First-principles data

With GAM, we obtain for a (100)-oriented orthorhombic GaInNSb surface [Pmn2$_{1}$, orthorhombic] (11.5 Å thin film) (remark: doubtful: it includes the strain energy of another functional's geometry) a surface energy γ of 0.05 J/m^2.

With HSEsol, we obtain for a (100)-oriented tetragonal SnNiRhLaAs surface [P4/nmm, tetragonal] (4.3 Å thin film) an electronic DOS in a window of about ±0.2 eV centered on the Fermi energy of 0.533 states/eV per atom.

Experimentally, bulk LiTe0.5S1.5 (P21/c) has an optical gap of 1.95 eV (at an unstated temperature, from the optical absorption spectrum). Calculations on a (001)-oriented monoclinic ordered LiTe$_{0.5}$S$_{1.5}$ surface [P2$_{1}$/c, monoclinic] (7.7 Å thin film) with sX-LDA yield a computed energy band gap of 1.59 eV.

With SevenNet-0 (machine-learned potential), we obtain for tetragonal Ga$_{2}$S$_{3}$ [I4$_{1}$md, tetragonal] a polycrystalline shear modulus in the Voigt-Reuss-Hill approximation of 14.42 GPa, a Hill Young's modulus E$_{H}$ of 36.49 GPa, a stiffness matrix element C11 of 61.26 GPa, a stiffness matrix element C12 of 11.56 GPa, a stiffness matrix element C13 of 11.36 GPa and a stiffness matrix element C33 of 44.64 GPa.

With PBEsol, we obtain for a freestanding sheet of hexagonal BiTeCl [P6$_{3}$mc, hexagonal] (1 monolayer) (remark: doubtful) an ionization potential (IP) of 5.93 eV.

With r2SCAN, we obtain for a (010)-cut slab of PdTi (≈11-Å-thick layer, indices in the ordered crystal's lattice basis) a WF of 4.19 eV.

With HSE06, we obtain for a phosphorus dopant on a nitrogen site in baddeleyite-type TaNO (P doping level: 12.5%) a lattice parameter a of 5.060 angstrom, a unit cell dimension b of 5.110 angstrom, a c lattice constant of 5.308 angstrom, an average bond length at the dopant site (4 nearest neighbors) of 2.355 angstrom and a change in cell volume per atom of 5.829 %.

With N12, we obtain for tetragonal CuIrBa$_{2}$O$_{6}$ [I4/m, tetragonal] (remark: doubtful) an electronic DOS in a window of about ±0.4 eV centered on the Fermi energy of 0.499 states/eV per atom and a maximum local spin moment of 1.261 Bohr magnetons.